DFT results

Calculations on HgZnSe2 (P63mc) with PBE0 yield a calculated E_gap of 1.10 eV.

Calculations on delta-molybdenum mononitride (P63mc, #186) (under biaxial strain of +1.5% in the (0001) plane) with rev-vdW-DF2 yield a calculated E_gap of 0.00 eV. Measurements on unstrained MoN (hexagonal, ordered, P63mc) find a band gap of 0 eV (a metal, no gap).

Calculations on Cd3HgS2Se2 (Pmm2, #25) (under biaxial strain of -1.5% in the (100) plane) with PBE+D3(BJ) yield a calculated E_gap of 0.39 eV.

With HSE06, we obtain for rock-salt NaBr (Fm-3m) a calculated E_gap of 5.27 eV. When it is measured, the band gap is 7.5 eV (NaCl structure).

With vdW-DF, we obtain for MnAu (Pm-3m) (-0.5% uniaxial strain along [001]) a calculated E_gap of 0.00 eV. Measurements on unstrained MnAu (phase not stated) find a band gap of 0 eV (metallic, no gap).

Calculations on BaSrCa2Ti4O12 (I4/mmm, #139) (under biaxial strain of +2% in the (001) plane) with PBE0+D3(BJ)-ATM yield a calculated E_gap of 3.93 eV.

With PBEsol, we obtain for AgInPBr (P2/m) (at 6 GPa) a calculated E_gap of 0.00 eV.

Calculations on cadmium diarsenide (I4122, #98) (under biaxial strain of +2% in the (001) plane) with PW91 yield a calculated E_gap of 0.00 eV. In experiments on unstrained CdAs2 (I4122), the band gap is 0.99 eV (300 K, optical absorption).

With PBE, we obtain for CsCrP2Se7 (C2, #5) (ε_[100] = -0.5%, uniaxial) a calculated E_gap of 0.77 eV.

With PBE+D3, we obtain for Hg5S3SeTe (R3m, #160) (under biaxial strain of -1.5% in the (0001) plane) a calculated E_gap of 0.00 eV.

With PBE, we obtain for AlCl3 (R-3c) a calculated E_gap of 3.15 eV.

Calculations on wurtzite gallium(III) arsenide (under biaxial strain of +1.5% in the (0001) plane) with GW (G0W0@PBE) yield a calculated E_gap of 0.96 eV. Measurements on unstrained GaAs (phase not stated) find a band gap of 1.42 eV (crystalline material).

With SCAN, we obtain for CaCd2P2 (P-3m1) a calculated E_gap of 1.38 eV. As measured, CaCd2P2 (P-3m1) has a band gap of 1.58 eV (powder, photoluminescence).

With LDA, we obtain for AuNiPdSn (P3m1, #156) a calculated E_gap of 0.00 eV.

Calculations on Nb2CuAl (Pmmm, #47) with PBEsol yield a calculated E_gap of 0.00 eV.

With HSE06, we obtain for ordered W0.5Mo0.5Si2 (P2, #3) a calculated E_gap of 0.41 eV.

Calculations on tribarium tungstate (R-3, #148) with MS2 yield a calculated E_gap of 3.23 eV.

Calculations on CuScHfTiO6 (R3, #146) with PBE0 yield a calculated E_gap of 3.47 eV.

With HSE06@PBE, we obtain for CsPt2Se3 (R-3m, #166) (at a pressure of 4 GPa) a calculated E_gap of 1.59 eV.

Calculations on indium monosulfide (P-6m2, #187) with HSE06@PBE yield a calculated E_gap of 1.45 eV. Experiment gives InS (orthorhombic, Pnnm) a band gap of 2.07 eV (4.2 K).

With HSE06, we obtain for Al4P2AsSb (R3m) a calculated E_gap of 0.97 eV.

Calculations on CsAu3O2 (P-3m1) with vdW-DF-cx (remark: doubtful: it relaxed to a cell whose proportions differ from the given one's by over 8%) yield a calculated E_gap of 1.49 eV.

Calculations on ordered Sn0.1Si0.9 (R3m, #160) (in the GeSi9 lattice) with WC yield a calculated E_gap of 0.00 eV.

Calculations on ordered In0.75Ga0.25N (Cm, #8) with PBE yield a calculated E_gap of 0.00 eV.

With PBE0@PBE, we obtain for ordered In0.125Al0.875N (Cm, #8) a calculated E_gap of 4.57 eV.

Calculations on a nanosheet of ordered Cd0.5Zn0.5Cl2 (in-plane ε_xx = ε_yy = +1%) with PW91 yield a calculated E_gap of 3.95 eV.

Calculations on RuCu2Al6 (I4/mmm, #139) (under biaxial strain of +1.5% in the (001) plane) with PBEsol yield a calculated E_gap of 0.00 eV.

Calculations on CrMoN2 (P3m1, #156) (P3m1 chemical order, 19% hetero-pairs) with PBE yield a calculated E_gap of 0.00 eV.

With PBEsol, we obtain for Ti2W5 (Fmmm, #69) (ε_[100] = -1%, uniaxial) a calculated E_gap of 0.00 eV.

With r²SCAN+SOC, we obtain for Ni11Ge2Te4 (P4mm, #99) (at a pressure of 2 GPa) a calculated E_gap of 0.00 eV.

With HSE06, we obtain for YSc2In2N5 (Imm2, #44) ((001) plane strained biaxially by +2%, remaining dimensions unchanged) a calculated E_gap of 2.07 eV.

With PBEsol, we obtain for Sc2GaAl2N5 (R-3m, #166) (in the Sc2InAl2N5 lattice) a calculated E_gap of 0.66 eV.